Computed values

K3UCl7 in Cm by r²SCAN+U -> effective density of valence states at 300 K 9.5e+20 per cm³, distance to the next valence band of its spin 0.07 eV, distance to the valence top of the other spin 0.40 eV
V<sub>2</sub>O<sub>5</sub> in Pnma by GW (G0W0 from r²SCAN) -> calculated least direct gap 3.85 eV, quasiparticle weight at valence top 0.72, quasiparticle weight at conduction bottom 0.72; vs experimental value: V2O5 (Pmmn): smallest direct gap 2.3 eV (powder, diffuse reflectance)
NaLiOsBr<sub>6</sub> in P-31c by r²SCAN+rVV10 -> nearest neighbours (Os–Br) 2.49 Å, nearest neighbours (Li–Br) 2.67 Å, nearest neighbours (Na–Br) 2.92 Å
CsLiFe<sub>2</sub>Br<sub>8</sub> in C2/m by r²SCAN+U+rVV10 -> nearest neighbours (Fe–Br) 2.34 Å, nearest neighbours (Li–Br) 2.67 Å, nearest neighbours (Cs–Br) 3.59 Å
MgZr5 in P4/mmm by DFT-r2SCAN -> elastic constant (C11) 132 GPa, elastic constant (C12) 34.0 GPa, elastic constant (C13) 60.7 GPa, elastic constant (C33) 94.6 GPa, elastic constant (C44) 51.3 GPa, elastic constant (C66) 24.7 GPa
La4GaCBi in Cmcm by DFT-r2SCAN -> states at the Fermi level per eV per atom of its element (Bi 6p) 0.037
Ca<sub>3</sub>Pd<sub>7</sub>Ga<sub>4</sub> in C2/m by DFT-r2SCAN -> unscreened plasma energy of free electrons 3.19 eV, least unscreened plasma energy over polarisations 2.45 eV, lowest plasmon 11.41 eV, plasmonic quality −ε1/ε2 at 633 nm 0.39, sunlight absorbed by an opaque piece 37 %, daylight through a 10 nm film 30 %
SrCo6S8 in R-3 by DFT-r2SCAN -> mean Bader charge (Sr) 1.56 e, mean Bader charge (Co) 0.71 e, mean Bader charge (S) -0.73 e
Zr<sub>6</sub>GeP<sub>2</sub> in P-62m by DFT-r2SCAN (remark: metallic, and in good metals electrons carry most of the heat) -> bulk over shear modulus 1.78, longitudinal sound speed 6.09 km/s, transverse sound speed 3.45 km/s, mean sound speed 3.83 km/s, Debye temperature 426 K, minimum lattice thermal conductivity 1.0 W/(m K)
Sc<sub>3</sub>Ir in Cmcm by DFT-r2SCAN -> reflectance (450 nm) 42 %, reflectance (550 nm) 52 %, reflectance (633 nm) 53 %, reflectance (650 nm) 53 %
SrZn<sub>2</sub>GaSn in I4mm by DFT-r2SCAN -> electrons per atom (filled shells, Sn 5s) 1.6, band centre from the Fermi level (filled shells, Sn 5s) -7.65 eV, electrons per atom (filled shells, Sn 5p) 3.8, band centre from the Fermi level (filled shells, Sn 5p) -2.58 eV
Zr<sub>10</sub>Ga<sub>3</sub>Bi<sub>3</sub> in P-62m by DFT-r2SCAN -> states at the Fermi level 0.52 per eV per atom
Nb<sub>2</sub>Ru<sub>3</sub>In in P4/mmm by DFT-r2SCAN -> mean Bader charge (Nb) 1.24 e, mean Bader charge (Ru) -0.98 e, mean Bader charge (In) 0.46 e
Ti4AuC2S in P-6m2 by DFT-r2SCAN -> calculated band gap 0.00 eV
PuAu2Zn3 in P6/mmm by DFT-r2SCAN -> unscreened plasma energy of free electrons 4.90 eV, least unscreened plasma energy over polarisations 4.31 eV, lowest plasmon 9.42 eV, plasmonic quality −ε1/ε2 at 633 nm 0.65, sunlight absorbed by an opaque piece 33 %, daylight through a 10 nm film 32 %
Sc6Pb5 in Ibam by DFT-r2SCAN -> formation energy -0.57 eV per atom
Tl2Hg3Te4 in C2/c by r²SCAN+rVV10 -> formation energy -0.24 eV per atom
Pd<sub>4</sub>Se in P-42<sub>1</sub>c by DFT-r2SCAN -> unscreened plasma energy of free electrons 2.62 eV, least unscreened plasma energy over polarisations 2.31 eV, plasmonic quality −ε1/ε2 at 633 nm 0.09, sunlight absorbed by an opaque piece 44 %, daylight through a 10 nm film 30 %, width of hyperbolic range 0.00 eV
NiAuSn<sub>2</sub> in Pmmn by DFT-r2SCAN -> unscreened plasma energy of free electrons 5.89 eV, least unscreened plasma energy over polarisations 5.25 eV, lowest plasmon 13.59 eV, plasmonic quality −ε1/ε2 at 633 nm 0.57, sunlight absorbed by an opaque piece 30 %, daylight through a 10 nm film 22 %
TlSbSeS in P-1 by r²SCAN+rVV10 -> volume 28.2 Å³ per atom
RbAcMo<sub>2</sub>O<sub>8</sub> in P4/nnc by DFT-r2SCAN -> electrons per atom (filled shells, Rb 4p) 6.0, band centre from the valence band top (filled shells, Rb 4p) -8.44 eV, electrons per atom (filled shells, Ac 6d) 1.0, band centre from the valence band top (filled shells, Ac 6d) -2.66 eV, electrons per atom (filled shells, Ac 5f) 0.4, band centre from the valence band top (filled shells, Ac 5f) -1.92 eV
LiMgInMo<sub>3</sub>O<sub>12</sub> in P-1 by DFT-r2SCAN -> energy above hull 0.0 meV/atom, cohesive energy 5.40 eV/atom, density 3.90 g/cm³
C<sub>6</sub>H<sub>9</sub>ClCuN<sub>2</sub>O<sub>4</sub> in P-1 by r²SCAN+rVV10 -> electrons per atom (filled shells, N 2p) 3.3, band centre from the valence band top (filled shells, N 2p) -4.78 eV, electrons per atom (filled shells, H 1s) 0.5, band centre from the valence band top (filled shells, H 1s) -6.02 eV, electrons per atom (filled shells, Cu 3d) 9.3, band centre from the valence band top (filled shells, Cu 3d) -2.12 eV
CsFe<sub>4</sub>HC<sub>13</sub>O<sub>13</sub> in Cc by r²SCAN+rVV10 -> mean Bader basin volume (Cs) 35.2 Å³, mean Bader basin volume (Fe) 9.2 Å³, mean Bader basin volume (H) 6.5 Å³, mean Bader basin volume (C) 9.6 Å³, mean Bader basin volume (O) 19.4 Å³
La<sub>8</sub>GeAs<sub>3</sub>Te<sub>4</sub> in R-3m by r²SCAN+rVV10 -> states at the Fermi level per eV per atom of its element (Te 5s) 0.002, states at the Fermi level per eV per atom of its element (Te 5p) 0.070
V<sub>2</sub>PtGa in P4/mmm by DFT-r2SCAN -> unscreened plasma energy of free electrons 5.12 eV, least unscreened plasma energy over polarisations 4.55 eV, lowest plasmon 15.44 eV, plasmonic quality −ε1/ε2 at 633 nm 0.06, sunlight absorbed by an opaque piece 41 %, daylight through a 10 nm film 22 %
Nb5Si3 in P63/mcm by DFT-r2SCAN -> states at the Fermi level 0.51 per eV per atom
Rb<sub>2</sub>SeBr<sub>2</sub>Cl<sub>4</sub> in I4/mmm by r²SCAN+rVV10 -> nearest neighbours (Se–Cl) 2.42 Å, nearest neighbours (Se–Br) 2.57 Å, nearest neighbours (Rb–Cl) 3.57 Å
Ba<sub>2</sub>Pd<sub>2</sub>Ge in Fdd2 by DFT-r2SCAN -> plasma frequency 0.64 eV, rms Fermi velocity 2.62 ×10⁵ m/s, resistivity times mean free path 371 ×10⁻¹⁶ Ω m², lowest plasma frequency 0.46 eV, highest plasma frequency 0.85 eV, resistivity times mean free path along best axis 258 ×10⁻¹⁶ Ω m²
Na<sub>2</sub>CuSbS<sub>3</sub> in P2<sub>1</sub>/c by DFT-r2SCAN -> calculated least direct gap 1.53 eV, calculated band gap with spin-orbit coupling 1.51 eV; vs experimental value: band gap 1.8 eV (monoclinic Na2CuSbS3 type, powder, diffuse reflectance spectroscopy)
KCrSn<sub>2</sub>Cl<sub>8</sub> in P-1 by r²SCAN+U+rVV10 -> mean Bader basin volume (K) 22.2 Å³, mean Bader basin volume (Cr) 9.1 Å³, mean Bader basin volume (Sn) 23.8 Å³, mean Bader basin volume (Cl) 29.6 Å³
Mg<sub>3</sub>Rh<sub>4</sub>Sn in P4/mmm, 119Sn nuclear gamma resonance (NGR) spectrum by DFT-r2SCAN -> isomer shift against CaSnO3 or SnO2 (Sn) 1.28 mm/s, quadrupole splitting (Sn) -0.11 mm/s, field gradient Vzz (Sn) 1.34 ×10²¹ V/m², field gradient's asymmetry (Sn) 0.00